Simulation summary

DFT-HSE06 gives trigonal Mo2W4Ta3 (P-3m1, No. 164) a near-Fermi-level density of states (DOS, window half-width ≈ 0.4 eV) of 0.415 states/eV per atom. DFT-r2SCAN predicts that Si substituting for N in ZnN2O6 (Pa-3) (1 in 8) has an energy of substitution of -4.38 eV. DFT-r2SCAN predicts that a sheet of Hf3ZrTiSe10 has an IP of 5.83 eV. DFT-HSE06 gives a chlorine substitutional on tellurium (ClTe) (site 1 of 3) in tetragonal Cd5MgTe6 (P-4m2, No. 115) (1 in every 12 substituted) (remark: doubtful: it includes the strain energy of another functional's geometry) an energy of substitution of 0.87 eV. DFT-r2SCAN predicts that V5InC2 (Immm) has a mean atomic volume of 12.0 Å^3/atom. DFT-r2SCAN gives a gallium substitutional on germanium (GaGe) in cubic AuYCaGe (F-43m, No. 216) (1 in every 8 substituted) a cell parameter a of 7.185 Å, an average of the 8 shortest interatomic distances from the doping site of 3.141 Å and a change in cell volume per atom of 0.044 %. DFT-HSE06 gives a palladium substitutional on silver (PdAg) in cubic Al7Ag (Fm-3m, No. 225) (1 in every 4 substituted) a near-Fermi-level density of states (DOS, window half-width ≈ 0.4 eV) of 0.305 states/eV per atom. r2SCAN+rVV10 gives a neutral arsenic vacancy defect (VAs) in monoclinic Mn2Ba2As2O (C2/m, No. 12) (28 atoms/cell) (remark: doubtful: the moment doesn't fit the electron count, so bands are partly filled on this k-mesh) a theoretical largest spacing between adjacent energy levels near the Fermi level of 0.303 eV and a theoretical energy gap between occupied and unoccupied states of 0.000 eV. DFT-r2SCAN predicts that tetragonal PdTa8 (I4/mmm, No. 139) has a cell parameter a of 9.689 Å, a length of lattice vector c of 3.381 Å, a mass density of 16.26 g/cm3, a mean NN distance of 2.833 Å and a shortest interatomic distance d_min of 2.828 Å. AM05 gives NaLuSeS (P2/m) a theoretical band gap of 1.94 eV. WC predicts that the (10-10) surface of trigonal AgPt2Mg6 (P-3m1, No. 164) (8.0 Å slab) (remark: doubtful) has a near-Fermi-level density of states (DOS, window half-width ≈ 0.2 eV) of 0.375 states/eV per atom. DFT-HSE06 predicts that tetragonal AuPdCo2La4C2 (I4/mmm, No. 139) has a theoretical band gap of 0.00 eV. DFT (LDA) predicts that the (110) surface of orthorhombic RbPS3 (Immm, No. 71) (16.1 Å slab) has an electron affinity χ of 3.38 eV. DFT-r2SCAN predicts that monoclinic Hf6Sc9As2N10 (Cm, No. 8) (near pair) (remark: doubtful) has an E_int of the pair (< 0 for attraction) of -1.426 eV. DFT-r2SCAN gives monoclinic HgMgSe2 (Cm, No. 8) an average distance between Hg and its 4 nearest neighbours of 2.680 Å. SOGGA gives the (001) surface of tetragonal Bi2NiO6 (P42/mnm, No. 136) (4.9 Å slab) a near-Fermi-level density of states (DOS, window half-width ≈ 0.2 eV) of 0.880 states/eV per atom, a spin polarisation of the electronic states near the Fermi level of -89.21 % and a highest spin magnetic moment among all atomic sites of 0.362 μB. DFT-HSE06 predicts that As substituting for S (site 2 of 2) in Sr5S4Se (C2/m) (1 in 12) (remark: doubtful: two programs disagree under PBEsol) has a highest spin magnetic moment among all atomic sites of 0.622 μB. HSE12s predicts that Ag substituting for Rh (next to 4 Ir and 8 Rh) in IrRh6Zn (P4/mmm) (1 in 24) has a near-Fermi-level density of states (DOS, window half-width ≈ 0.4 eV) of 0.610 states/eV per atom. DFT (LDA) predicts that hexagonal AgLa2Si3 (P-6m2, No. 187) has a near-Fermi-level density of states (DOS, window half-width ≈ 0.4 eV) of 0.580 states/eV per atom. TASK gives an antimony substitutional on titanium (SbTi) in ramsdellite-type TiO2 (x_Sb = 6.25%) a net spin magnetic moment per cell of 1 μB and a highest spin magnetic moment among all atomic sites of 0.240 μB. HISS predicts that NbIrPb (F-43m) has a theoretical band gap of 1.72 eV. DFT-HSE06 predicts that the (110) surface of monoclinic Mo3W6Nb2 (C2/m, No. 12) (8.8 Å slab) has a near-Fermi-level density of states (DOS, window half-width ≈ 0.2 eV) of 0.611 states/eV per atom. DFT-r2SCAN predicts that hexagonal Ag2Ba2AsSb (P-6m2, No. 187) has a formation energy from the elements of -0.93 eV atom⁻¹. evGW@r2SCAN gives orthorhombic Al2SiO5 (Cmcm, No. 63) a theoretical band gap of 9.32 eV. As measured, Al2SiO5 (Pnma) has a band gap of 9.1 eV (single crystal, XPS valence edge plus core-level electron energy loss onset).